{"compound": "A15 Nb3Sn", "space_group": "Pm-3n", "method": "r2SCAN+rVV10", "V/N [Å^3/atom]": 18.5, "measured": "volume 18.42 Å³/atom (diffraction)"}
{"compound": "intermetallic CoGa3", "space_group": "P42/mnm", "method": "revTPSS", "V/N [Å^3/atom]": 15.0, "measured": "volume 15.60 Å³/atom (diffraction)"}
{"compound": "BaZnF4", "space_group": "Cmc21", "method": "r2SCAN+D4", "V/N [Å^3/atom]": 14.7, "measured": "volume 14.79 Å³/atom (10 K, diffraction)"}
{"compound": "tin fluoride (SnF4)", "space_group": "I4/mmm", "method": "GGA-PBE", "V/N [Å^3/atom]": 15.3, "measured": "volume 13.01 Å³/atom (diffraction)"}
{"compound": "potassium tungsten oxide (K2WO4)", "space_group": "C2/m", "method": "r²SCAN", "V/N [Å^3/atom]": 18.4, "measured": "volume 18.36 Å³/atom (diffraction)"}
{"compound": "cubic perovskite BaSnO3", "method": "r2SCAN, at 300 K with vibrations", "V/N [Å^3/atom]": 14.3, "measured": "volume 13.87 Å³/atom (diffraction)"}
{"compound": "pyrochlore KOs2O6", "method": "r2SCANh", "V/N [Å^3/atom]": 14.2, "measured": "volume 14.25 Å³/atom (diffraction)"}
{"compound": "CoBr2", "space_group": "P-3m1", "method": "r²SCAN", "V/N [Å^3/atom]": 25.9}